First-principles data

Calculations on ScBrI2 (Cm) with HSE06+D3 yield a theoretical direct band gap of 3.636 eV.
With r2SCAN+D3(BJ), we obtain for Li2ClBr (P-4m2) (at a pressure of 2 GPa) a theoretical direct band gap of 6.096 eV.
With HSE06, we obtain for CdAlGaSe3Te (P1) (-1.5% biaxial strain in the (100) plane) a theoretical direct band gap of 2.544 eV.
Calculations on CaSiN2 (I-42d) with HSE06 yield a theoretical direct band gap of 5.604 eV. In the lab, CaSiN2 (Pbca) shows an optical gap of 4.5 eV (at an unstated temperature, by diffuse reflectance).
With HSE06, we obtain for Al6PAs4Sb (Pmm2) a theoretical direct band gap of 1.678 eV.
Calculations on SnSiO4 (P-421m) with evGW@r2SCAN yield a theoretical direct band gap of 5.143 eV.
With HSE06, we obtain for Lu2Se3 (R-3c) a theoretical direct band gap of 3.230 eV.
Calculations on AlGa2BP4 (P3m1) with HSE06 yield a theoretical direct band gap of 1.449 eV.
Calculations on MgSr5S6 (C2/m) (+1.2% axial strain in the [010] direction) with LDA yield a theoretical direct band gap of 2.759 eV.
Calculations on SrCa2P2 (P-3m1) with DD-r2SCANH yield a theoretical direct band gap of 3.059 eV.
Calculations on InAl3N4 (Amm2) (-1.6% uniaxial strain along [100]) with PBEsol+SOC yield a theoretical direct band gap of 1.848 eV.
Calculations on wurtzite BeS (P63mc) (at 4.5 GPa) with HSEsol yield a theoretical direct band gap of 6.172 eV.
Calculations on CdRbP (P-6m2) (with the lattice vectors of CsCdP) with HSE06 yield a theoretical direct band gap of 0.668 eV.
With B1WC, we obtain for CdMgS2 (R3m) (+1% axial strain in the [0001] direction) a theoretical direct band gap of 2.820 eV.
Calculations on Mo2WS2Se4 (Cm) (+1.2% axial strain in the [010] direction) with HSE06+D3(BJ) yield a theoretical direct band gap of 1.847 eV.
With evGW0@PBEsol, we obtain for Cd3ZnS4 (I-42m) a theoretical direct band gap of 2.286 eV.
Calculations on CuKO (I4/mmm) ((001) biaxial strain, ε = +1.5%) with vdW-DF-cx yield a theoretical direct band gap of 1.239 eV.
Calculations on Y2C3N6 (C2/m) ((001) biaxial strain, ε = +1.2%) with r2SCAN yield a theoretical direct band gap of 2.993 eV.
Calculations on ZnCaOTe (P63mc) with GW (G₀W₀@r2SCAN) yield a theoretical direct band gap of 2.880 eV.
With HSE06, we obtain for zinc-blende BN (+2% axial strain in the [001] direction) a theoretical direct band gap of 10.32 eV. When BN (hexagonal (layered), P63/mmc) is measured, the smallest direct gap is 6.42 eV (film, 300 K, photocurrent excitation spectroscopy).
Calculations on β-As2Te3 (R-3m) with HISS yield a theoretical direct band gap of 0.613 eV. When As2Te3 (monoclinic, C2/m) is measured, the band gap is 1.0 eV (0 K).
Calculations on ZnInAsSe (R3m) with HSE06 yield a theoretical direct band gap of 0.976 eV.
With M05-2X, we obtain for AgNaF6 (R-3) (uniaxial [1-100] strain of +2%, laterally clamped) a theoretical direct band gap of 7.297 eV.
Calculations on CsGeF3 (R3c) with evGW0@PBEsol yield a theoretical direct band gap of 7.383 eV.